Computed values

As measured, unstrained Bi2GeO5 (Cmc21) has a volume of 14.46 Å³/atom (diffraction). DFT-r2SCAN predicts that Bi2GeO5 (space group Cmc21) (+1.5% biaxial strain in the (100) plane) has a cell volume per atom of 14.9 Å^3/atom.
BEEF-vdW gives CsKSbH (space group P3m1) (remark: doubtful) a hole effective mass (harmonic mean over directions) of 2.654 m_e.
MACE-MPA-0 (machine-learned potential) gives Ag2GeTe2Se (space group Cmc21) an incompressibility of 35 GPa.
DFT-PBEsol predicts that WIn2SbO8 (space group Cmmm) has a computed VBM–CBM gap of 0.00 eV.
DFT-HSE06 predicts that CrTiSi3C5 (space group P3m1) ((0001) in-plane biaxial strain of +1%) has a computed VBM–CBM gap of 0.88 eV.
DFT-PBEsol gives VMo2W3 (space group P4/mmm) a softest optical mode frequency at q = 0 (negative if unstable) of 93.97 cm-1.
DFT (LDA) gives tin(II) bromide (space group C2/m) a cell volume per atom of 29.2 Å^3/atom.
B1WC gives CsFeF6 (space group R-3m) (on the lattice of CsOsF6) a max. atomic spin moment ms of 2.528 μB.
PET-MAD-S 1.6+D3(BJ) (machine-learned potential) gives BaCu2GeSe4 (space group I222) ((001) in-plane biaxial strain of +0.75%) a cell volume per atom of 25.4 Å^3/atom.
HSE12s gives Sc4HfZrIn2 (space group I4/mmm) a cell volume per atom of 23.2 Å^3/atom.
PET-OMat-S (machine-learned potential) gives SrHfV2O8 (space group C2/m) (+0.75% uniaxial strain parallel to [001]) a cell volume per atom of 16.1 Å^3/atom.
RS-DDH predicts that Al4GaP3Se3 (space group Pmm2) has a computed VBM–CBM gap of 1.97 eV.
DFT-r2SCAN predicts that ZnRhIn2 (space group P4/mmm) has an enthalpy of formation of -0.13 eV/atom.
DFT-PBEsol gives rock-salt scandium phosphide an incompressibility of 104 GPa.
DFT-r2SCAN predicts that YZr2N3 (space group I4/mmm) ((001) in-plane biaxial strain of -0.5%) has an out-of-plane strain normal to (001) of 0.225 %.
DFT-r2SCAN gives B2AsSb (space group P-4m2) (-2.25% uniaxial strain parallel to [001]) a mean transverse strain ε_trans of 0.517 %.